Simulation summary

Calculations on a neutral vacancy on the Ba sublattice (site 2 of 2) in Ba₃HfO₉Ti₂ [P3̄m1] (simulation box of 30 atoms) with DFT-HSE06 (remark: doubtful: the moment doesn't fit the electron count, so bands are partly filled on this k-mesh) yield a computed widest band gap in the vicinity of the Fermi level of 2.279 eV, a computed E_LUMO − E_HOMO of 0.000 eV, a cell spin magnetic moment of 1 μB and a largest atomic spin magnetic moment of 0.376 μB.
As measured, Si0.5Ge0.5 (alloy, amorphous) has an optical gap of 1.45 eV (film, hydrogenated a-Si,Ge:H, about 50 at.% Ge, glow discharge, Tauc plot). Calculations on zinc-blende SiGe [F-43m] with HSE12s yield a computed widest band gap in the vicinity of the Fermi level of 1.163 eV and a computed E_LUMO − E_HOMO of 1.163 eV.
With CAM-B3LYP, we obtain for a N substitutional on O (site 6 of 6) in HfO₆Pb₂Ti [P1̄] (1 of 24 replaced) a computed widest band gap in the vicinity of the Fermi level of 5.128 eV, a computed E_LUMO − E_HOMO of 5.128 eV, a cell spin magnetic moment of 1 μB and a largest atomic spin magnetic moment of 0.560 μB.
Calculations on Ga₃In₅P₆Sb₂ [Fmm2] with SCAN+rVV10 yield a computed widest band gap in the vicinity of the Fermi level of 0.533 eV and a computed E_LUMO − E_HOMO of 0.533 eV.
Experiment gives undoped N3PZn2 (Cmc21) a band gap of 3.7 eV (powder, diffuse reflectance). Calculations on an As substitutional on N (next to 1 P) in wurtzite-derived N₃PZn₂ (1 of 18 replaced) with DFT-HSE06 yield a computed widest band gap in the vicinity of the Fermi level of 2.986 eV and a computed E_LUMO − E_HOMO of 2.986 eV.
With DFT-HSE06, we obtain for Au substituting for P in CuPN2 [I-42d] (1 in 8) (remark: doubtful: the cells may be in different spin or electronic states, so their differences needn't come from the stated change) a computed widest band gap in the vicinity of the Fermi level of 2.525 eV and a computed E_LUMO − E_HOMO of 0.106 eV.
Calculations on a 2D sheet of Hf₂S₅SeTi with DFT-HSE06 yield a computed widest band gap in the vicinity of the Fermi level of 1.354 eV and a computed E_LUMO − E_HOMO of 1.354 eV.
Calculations on a Ga substitutional on B (site 4 of 5) in B₅In₂N₇ [Cm] (1 of 15 replaced) with GW (G₀W₀@r²SCAN) yield a computed widest band gap in the vicinity of the Fermi level of 1.594 eV and a computed E_LUMO − E_HOMO of 1.594 eV.
Calculations on an Al substitutional on Pb (site 3 of 3) in Hf₃O₁₂Pb₄Ti [Pm] (1 of 8 replaced) with DD-r²SCANH (remark: doubtful) yield a computed widest band gap in the vicinity of the Fermi level of 2.378 eV.
Calculations on a Ta substitutional on W in MoO₆W [P4mm] (1 of 4 replaced) with WC yield a computed widest band gap in the vicinity of the Fermi level of 0.473 eV and a computed E_LUMO − E_HOMO of 0.000 eV.
Calculations on the neutral Li interstitial in GeO₈Zr₃ [I4̄2m] (simulation box of 24 atoms) with M06-SX yield a computed widest band gap in the vicinity of the Fermi level of 5.400 eV, a computed E_LUMO − E_HOMO of 0.458 eV, a cell spin magnetic moment of 1 μB and a largest atomic spin magnetic moment of 0.261 μB.
As measured, undoped AgAlTe2 (chalcopyrite, I-42d) has a band gap of 2.27 eV (direct). With HSE12, we obtain for Bi substituting for Te in AgAlTe2 [I-42d] (1 in 16) a computed widest band gap in the vicinity of the Fermi level of 1.018 eV, a computed E_LUMO − E_HOMO of 0.911 eV, a cell spin magnetic moment of 1 μB and a largest atomic spin magnetic moment of 0.284 μB.